Computed values

* ZrTa2O7 in P21/c: r2SCAN average volume per atom 12.0 Å^3/atom
* (011) RuRe2O6 surface in Pbcn: r2SCAN surface formation energy 1.72 J/m²
* TbZrVO6 in P2/c, non-spin-polarized: r2SCAN formation enthalpy -3.42 eV/atom
* Bi2CrS4 in P3: r2SCAN+rVV10 calculated density 6.02 g/cm3, signed distance to the hull of all other phases (positive above) 78 meV atom⁻¹, crystal binding energy relative to isolated atoms 3.60 eV/atom, electronic DOS g(EF) 0.05 per eV per atom
* CaMgCoSnS4 in P21/m: r2SCAN formation enthalpy -1.17 eV/atom
* (110) CaNi4Ga2 surface in P42/mnm, non-spin-polarized: r2SCAN surface formation energy 1.32 J/m²
* AuAl5Si4 in Amm2: r2SCAN calculated density 3.96 g/cm3, crystal binding energy relative to isolated atoms 4.10 eV/atom, electronic DOS g(EF) 0.184 per eV per atom
* YGa3Ge in P21/m: r2SCAN average volume per atom 20.4 Å^3/atom
* CaW2O6 in Pmn21: r2SCAN+U largest local moment 0.72 μB, volume magnetization μ0M 0.00 T, lowest energy among non-FM spin configurations, referenced to FM -46 meV per magnetic atom
* AuGaTe2 in I-42m: r2SCANh calculated bandgap energy 1.22 eV
* NdRu2O5 in Pnma: HSE06 (remark: 4f levels left out) calculated minimum direct band gap 1.18 eV
* CoS2 in P-3m1: r2SCAN+rVV10 average volume per atom 14.9 Å^3/atom; vs lab value: CoS2 (Pa-3): volume 14.16 Å³/atom (295 K, diffraction)
* In4As2S3 in P63/mmc: r2SCAN+rVV10 net magnetic moment μ 0.00 Bohr magnetons per atom
* MgNi4S5 in P63/mmc: r2SCAN+rVV10 signed distance to the hull of all other phases (positive above) 34 meV atom⁻¹, crystal binding energy relative to isolated atoms 4.40 eV/atom
* TlAuHfO5 in P4212: r2SCAN calculated density 11.49 g/cm3, crystal binding energy relative to isolated atoms 4.88 eV/atom
* Fe2CoNi3B3 in Fmmm, double counting: fixed, bands: r2scan, kelvin: 600: r2SCAN+DMFT at 600 K with a fixed double counting relative DMFT spectral weight of the magnetic ions at the poorer gap edge (taken as 0 for no gap or a gap set by a wide band) 0.00 %